Calculated properties

We ran DFT-r2SCAN on the (011) surface of NaCuZr2F11 (P-1) (ending in half a plane of F over 2 F, from the bulk band edges) and found that its ionization energy is 7.83 eV.
When a Cs4B9S9(0 0 1) slab (P-1, No. 2) (top layer Cs, then S, from the bulk band edges) is calculated with DFT-r2SCAN, the ionization energy is 4.12 eV.
We ran DFT-r2SCAN on the (311) surface of CuFeCr4S8 (F-43m) (ending in S (out of 3 S) over Cr, 3 S, S and Cu, from the bulk band edges) and found that its ionization energy is 5.85 eV.
When a Cu2InO4(1 1 0) slab (I4_1/a, No. 88) (top layer O, then In, from the bulk band edges) is calculated with DFT-HSE06, the ionization energy is 7.30 eV.
When the (100) surface of Sr2MnO4 (I4/mmm) (ending in Sr2MnO4 over Sr2MnO4, from the bulk band edges) is calculated with DFT-HSE06, the ionization energy is 5.14 eV.
We ran r2SCAN+rVV10 on a C6H15NO8(1 0 0) slab (P2_1, No. 4) (top layer H (out of HO), then H, O (out of HO) and H, from the bulk band edges) and found that its ionization energy is 6.61 eV.
We ran DFT-HSE06 on a Sr2NBr(0001) slab (R-3m, No. 166) (top layer a half-occupied layer of Br, then Sr, from the bulk band edges) and found that its ionization energy is 5.74 eV.
When an orthorhombic AgInS2(1 1 0) slab (top layer AgS, then AgS and InS, from the bulk band edges) is calculated with DFT-HSE06, the ionization energy is 6.81 eV.
We ran DFT-r2SCAN on a CaMg5As4(10-10) slab (P-3m1, No. 164) (top layer a half-occupied layer of Mg2As2, then a half-occupied layer of Mg2As2 and CaMg, from the bulk band edges) and found that its ionization energy is 5.12 eV.
We ran DFT-r2SCAN on the (111) surface of Sr3TiO5 (I4/mcm) (ending in half a plane of Sr2Ti2 over SrO3, from the bulk band edges) and found that its ionization energy is 2.91 eV.
When an Ag3CuIn4Te8(1 1 0) slab (P-4, No. 81) (top layer AgCuIn2Te4, then Te, from the bulk band edges) is calculated with DFT-HSE06, the ionization energy is 5.40 eV.
We ran DFT-r2SCAN on the (010) surface of MgZnO2 (Pna21) (ending in MgZnO2 over MgZnO2, pattern: 2 of 2 that end so, from the bulk band edges) and found that its ionization energy is 6.11 eV.
When a MgHg3Se4(1 1 0) slab (P-43m, No. 215) (top layer Hg2Se2, then MgHgSe2, from the bulk band edges) is calculated with r2SCAN+rVV10, the ionization energy is 5.87 eV.
We ran DFT-HSE06 on a ZrAuIn(3 1 1) slab (F-43m, No. 216) (top layer a half-occupied layer of Au, then In, from the bulk band edges) and found that its ionization energy is 4.57 eV.
When the (100) surface of BaCaCoN2 (C2/m) (ending in N over Ba, from the bulk band edges) is calculated with DFT-r2SCAN (remark: The ionisation energy lies outside the usual range, so it may be wrong), the ionization energy is 1.64 eV.
We ran DFT-HSE06 on a Zn4P6N12Te(1 0 0) slab (I-43m, No. 217) (top layer a half-occupied layer of P, then 2 Zn, from the bulk band edges) and found that its ionization energy is 6.89 eV.
We ran DFT-r2SCAN on the (110) surface of Cu2ZnGeSe4 (I-4) (ending in CuZnSe2 over CuGeSe2, from the bulk band edges) and found that its ionization energy is 5.58 eV.
When a CaGa4O7(1 1 0) slab (C2/c, No. 15) (top layer O, then Ga and O, from the bulk band edges) is calculated with DFT-HSE06, the ionization energy is 7.68 eV.
We ran r2SCAN+rVV10 on a Ba2SiTe2Se2(0 1 1) slab (P2_1/m, No. 11) (top layer BaTe, then Se, from the bulk band edges) and found that its ionization energy is 4.51 eV.
When a hexagonal GaS(0001) slab (top layer S, then Ga, from the bulk band edges) is calculated with DFT-HSE06, the ionization energy is 6.11 eV. Experimentally, GaS (P63/mmc) has an ionisation energy of 6.5 eV (ultraviolet photoemission in ultrahigh vacuum).
We ran DFT-r2SCAN on a Ca2MgMoO6(1 0 -1) slab (P2_1/c, No. 14) (top layer O, then O and O, from the bulk band edges) and found that its ionization energy is 7.01 eV.
When a V2P4S13(0 1 1) slab (P-1, No. 2) (top layer 2 S, then 2 S and S, from the bulk band edges) is calculated with DFT-HSE06, the ionization energy is 6.90 eV.
We ran DFT-HSE06 on the (100) surface of TlFe2S3 (P21/m) (ending in S over Tl, from the bulk band edges) and found that its ionization energy is 5.92 eV.
When the (311) surface of TiV2O4 (Fd-3m) (ending in V over 4 O, from the bulk band edges) is calculated with DFT-HSE06, the ionization energy is 3.96 eV.